1. tetragonal AgInSe₂, calcium-for-silver substitution, site fraction 1/8: hybrid DFT (HSE06) computed width of the largest electronic gap close to E_F 0.918 eV, computed HOMO-LUMO energy gap ΔE_HL 0.000 eV; vs experiment: undoped AgInSe2 (I-42d): band gap = 1.18 eV
2. Sc₂ZrZn in P4/mmm, neutral zirconium antisite on the zinc site, simulation box of 32 atoms: DFT (r2SCAN) DOS near E_F (about ±0.4 eV) 1.157 states/eV per atom
3. Ca2Cu7Al3 in P2/m: vdW-DF2 DOS near E_F (about ±0.4 eV) 0.437 states/eV per atom
4. In₂Al₃P₃As₂ in Cm: hybrid DFT (HSE06) computed E_gap 2.00 eV
5. YPtAg in P2₁/m: r2SCAN+D3(BJ)+SOC computed E_gap 0.00 eV
6. K₄Si₂AsP₃ in Cm: PBEsol+D3(BJ) conduction-band effective mass 0.74 m_0
7. Mn₁₃Fe₃ in Amm2, zinc-for-iron substitution (next to 2 Fe and 10 Mn), site fraction 1/6: r2SCAN+rVV10 (remark: doubtful: the cells may be in different spin or electronic states, so their differences needn't come from the stated change) energy of substitution -0.72 eV
8. VNi₂Ga (100) in I4/mmm, slab thickness = 5.9 Å: HSEsol (remark: doubtful: it includes the strain energy of another functional's geometry) surface formation energy 2.37 J m-2
9. LaCu₄In in F4̄3m, neutral lanthanum antisite on the copper site, simulation box of 24 atoms: hybrid DFT (HSE06) computed HOMO-LUMO energy gap ΔE_HL 0.000 eV
10. Hg₂Zn₈S₂Te₃Se₅ in C2: DFT (r2SCAN) mass density 5.877 g cm⁻³, average nearest-neighbor distance 2.483 Å, lattice parameter a 5.828 Å, unit-cell edge length b 29.42 Å, unit-cell parameter c 5.821 Å, lattice parameter β (conventional cell) 90.19 deg
11. IrCo (101̄1) in P3̄m1, slab thickness = 6.6 Å: DFT-PBEsol DOS near E_F (about ±0.2 eV) 1.296 states/eV per atom, spin polarisation near the Fermi level -28.20 %, largest local spin magnetic moment μ_spin 1.880 μ_B
12. 2H-WS₂, two-dimensional (2D) nanosheet, 2L: HSE06@PBE computed E_gap 1.98 eV; vs experiment: WS2 (P63/mmc): band gap = 1.82 eV (film, 2 layers)
13. ScPd₄As₂ in P4₂/mnm, lead-for-arsenic substitution, site fraction 1/8: DFT (LDA) (remark: doubtful: it includes the strain energy of another functional's geometry) energy of substitution 1.17 eV
14. Rb₂TiF₅ (010) in Immm, slab thickness = 15.8 Å: DFT-PBEsol magnetic moment 0.12 μB/atom
15. Ta2NbMoB4 in Amm2, neutral B vacancy (site 1 of 3), 24-atom cell, from the pure elements: DFT (r2SCAN) defect formation energy 2.33 eV
16. Ca₂PbI₆ in P3̄1m, two-dimensional (2D) nanosheet, 3L: HISS+SOC computed E_gap 3.47 eV
17. Rb₃NbSeSTe₂ in Cm: PET-OMat-S (machine-learned potential) atomic volume 41.3 Å³ per atom
18. SrLaAuIn in F4̄3m, barium-for-lanthanum substitution, site fraction 1/8: vdW-DF2 (remark: doubtful: it includes the strain energy of another functional's geometry) energy of substitution 0.05 eV
19. Cd₃ZnSSe₃ in Amm2, aluminum-for-zinc substitution, site fraction 1/4: r2SCAN+D3(BJ) energy of substitution 0.62 eV
20. InGa2AlAs4 in Pm, neutral Al vacancy, 32-atom cell, from the pure elements: DFT (LDA) (remark: doubtful: it includes the strain energy of another functional's geometry) defect formation energy 3.67 eV
21. Sc₄CN (010) in C2/m, slab thickness = 8.1 Å: DFT-PBEsol surface formation energy 1.95 J m-2
22. AlTiSiN (101̄0) in P6₃mc, slab thickness = 4.9 Å: SOGGA (remark: doubtful: a label or description may not fit the structure that was computed) E_vac − E_VBM 3.78 eV
23. K2NaNbO4 in I-4: HSE12s computed direct gap E_g,dir 5.699 eV
24. Y₃PtGa₃ in P1̄, germanium-for-gallium substitution (next to 1 Ga and 3 Pt), site fraction 1/12: hybrid DFT (HSE06) DOS near E_F (about ±0.4 eV) 0.414 states/eV per atom